DFT results

At the PBEsol, with HSE06's band energies level, geikielite (magnesium titanate) (R3̄, no. 148) shows an acoustic phonons' share of the holes' resistance, to the nearest 5% of 15 %, a momentum relaxation time of holes of 6 fs, a hole mobility along c, where the crystal is tetragonal, trigonal or hexagonal of 2 cm²/(V s), a hole mobility from full matrix elements, along the best axis of 3 cm²/(V s), a size of the Seebeck coefficient with 10¹⁸ holes per cm³, by that model of 750 μV/K and a holes' density-of-states mass on HSE06's bands of 12.69 mₑ.

At the AMSET without the carriers' screening of phonons (r2SCAN's bands fitted to HSE06's, with spin-orbit coupling) level, Bi4CdSe7 (P21/m) (temperature: 900, bands: hse06, carriers: electrons, doping: 19) shows a mobility of electrons at 900 K by AMSET of 25 cm²/(V s), a mobility of electrons at 900 K by AMSET along the second-best axis of 20 cm²/(V s), a share of polar phonons in the pure crystal's scattering of electrons at 900 K of 94 %, a rate at which polar phonons scatter electrons in the pure crystal at 900 K of 214.4 per ps, a mobility with 10¹⁹ electrons per cm³ at 900 K by AMSET of 24 cm²/(V s) and a conductivity with 10¹⁹ electrons per cm³ at 900 K by AMSET of 41 S/cm.

At the r2SCAN level, Pb2PtO6 (P42/mnm) shows a net magnetic moment of 0.00 μB/atom.

At the r2SCANh level, hexagonal lithium peroxide (P6₃/mmc, no. 194) shows a volume of 7.9 Å³/atom. Experimentally, Li2O2 (P63/mmc) has a volume of 8.47 Å³/atom (diffraction).

According to PBEsol, Mo₇Zr (102) (P4/mmm, no. 123) has a surface energy of 3.08 J/m2.

At the HSE06 level, silicon dicarbodiimide (Si(CN₂)₂) (Pn3̄m, no. 224) shows a net magnetic moment of 0.00 μB/atom.

According to r2SCAN, Al₇YN₈ (Cm, no. 8) has a computed band gap of 3.78 eV.

According to HSE06, GaInAsP (R3m, no. 160) has a volume of 24.3 Å³/atom.

At the r2SCAN+rVV10 level, Sn₃TiO₈ (Immm, no. 71) shows a net magnetic moment of 0.00 μB/atom.

At the r2SCAN+rVV10 level, ilmenite-type ZnTiO3 (R-3) shows a lattice thermal conductivity in its best direction at 300 K by the Boltzmann equation in r2SCAN of 7.18 W/(m K).

According to r2SCAN, Pr₃TlO₆ (110) (Cmc2₁, no. 36) (remark: 4f levels left out) has an ionization energy of 5.30 eV.

According to r2SCAN+D4, titanium oxybromide (TiOBr) (Pmmn, no. 59) has a formation energy of -2.44 eV/atom.

According to Boltzmann equation in PET-OMat, on a structure that the potential relaxed and DFT didn't, Ba₃P₂O₈ (R3̄m, no. 166) (temperature: 300) has a share of the lattice thermal conductivity that is tunnelling between modes at 300 K by the Boltzmann equation in a learned potential of 19.53 %, a share of the heat-carrying phonons' scattering that is by four-phonon collisions at 300 K by the Boltzmann equation in a learned potential of 17.1 %, a free path beyond which half of the heat is carried at 300 K by the Boltzmann equation in a learned potential of 6.5 nm, a lattice thermal conductivity along a at 300 K by the Boltzmann equation in a learned potential of 1.24 W/(m K), a lattice thermal conductivity along b at 300 K by the Boltzmann equation in a learned potential of 1.24 W/(m K) and a lattice thermal conductivity along c at 300 K by the Boltzmann equation in a learned potential of 1.64 W/(m K).

According to r2SCAN, Sc₄C₂S (R3̄m, no. 166) (remark: the magnetic order is undecided) has a net magnetic moment of 0.05 μB/atom.

At the HSE06 level, wurtzite-stannite copper cadmium germanium sulfide (Pmn2₁, no. 31) shows a computed least direct gap of 1.67 eV. Experiment gives it a band gap of 2.05 eV (orthorhombic wurtzite-like, quoted from earlier experiment).

At the Boltzmann equation in r2SCAN level, HfGd₂O₅ (Cmcm, no. 63) (remark: without scattering by spins) shows a ratio of the best direction's lattice thermal conductivity to the worst's at 300 K by the Boltzmann equation in r2SCAN of 1.71, a lattice thermal conductivity in r2SCAN at 300 K in the worst direction of 6.55 W/(m K) and a mean lattice thermal conductivity at 300 K by the Boltzmann equation in r2SCAN of 9.15 W/(m K).

At the strained cells' stresses (r2SCAN) level, strontium metavanadate (SrV₂O₆) (Pnma, no. 62) shows a longitudinal modulus, as AMSET was given it of 145 GPa.

According to r2SCAN, GaMgLaO₄ (Pnma, no. 62) has a net magnetic moment of 0.00 μB/atom.

At the the study of a magnetic slab (r2SCAN+rVV10) level, B2 CoFe (face: (1 1 0)) shows a rise of the most magnetic element's moment at the face of 0.05 μB.

At the r2SCAN+rVV10 level, SnNaS₂ (R3̄m, no. 166) shows a shear modulus of 28 GPa and a Young's modulus of 70 GPa.

At the r2SCAN level, Cu₃AsO₄ (213) (I4̄2m, no. 121) (remark: perhaps lowered by a distortion) shows a surface energy of 0.11 J/m2.

At the r2SCAN level, IrNiZr (101̄0) (P6₃/mmc, no. 194) (spin-restricted) shows a surface energy of 2.09 J/m2.

According to r2SCAN, double perovskite calcium orthotellurate has a computed band gap of 4.35 eV.

At the anisotropic Eliashberg theory in r2SCAN level, Ti₃MgN₄ (Pm3̄m, no. 221) shows a superconducting temperature by anisotropic Eliashberg theory in r2SCAN of 4.7 K.

According to a photodiode's simulation (drift-diffusion, with HSE06's gap and AMSET on r2SCAN's bands), α-terbium(III) sulfide has a photodiode bandwidth of 2.07 GHz, a bandwidth-efficiency product of 1.55 GHz, a saturation current density of 540.9 A/cm² and a quantum efficiency at 670 nm of 75 %.

At the Boltzmann equation in r2SCAN level, Hf₇Ba₂O₁₆ (R3̄, no. 148) shows a share of the lattice thermal conductivity that is tunnelling between modes at 300 K by the Boltzmann equation in r2SCAN of 14.21 %, a ratio of the best direction's lattice thermal conductivity to the worst's at 300 K by the Boltzmann equation in r2SCAN of 1.54, a lattice thermal conductivity in its worst direction at 300 K by the Boltzmann equation in r2SCAN of 3.90 W/(m K), a mean width of the phonons, as a share of their frequency, at 300 K by the Boltzmann equation in r2SCAN of 2.67 %, a mean lattice thermal conductivity at 300 K by the Boltzmann equation in r2SCAN of 4.61 W/(m K) and a mean lattice thermal conductivity in r2SCAN at 300 K in grains of 20 nm of 2.27 W/(m K).

At the r2SCAN level, Bi₃CaO₇ (Pnma, no. 62) shows a computed band gap of 0.00 eV.

At the r2SCAN level, Y2Ni7 (R-3m) (remark: the magnetic order is undecided) shows a largest atomic moment of 0.48 μB, a magnetisation of 0.16 T, a size of the spin polarisation at Fermi level of 41 % and a lead of parallel spins over the best other order of 2 meV per magnetic atom. Measurements on it find an ordered moment of 0.06 μB (polycrystal, for Ni, 4 K, SQUID magnetisation at 50 kOe) and a saturation moment per atom of 0.06244 μB (3-layer polytype, polycrystal, 5 K, magnetisation to 9 T).

At the PBEsol level, Mo₄Sc₃ (I4/mmm, no. 139) shows a bulk modulus of 115 GPa.

According to r2SCAN+rVV10, double perovskite strontium yttrium niobate (111) has an ionization energy of 5.84 eV.

At the HSEsol level, KAg2AsO4 (I-42m) shows a net magnetic moment of 0.00 μB/atom.

At the PBEsol level, HfTi4N (C2/c) shows a volume of 15.4 Å³/atom.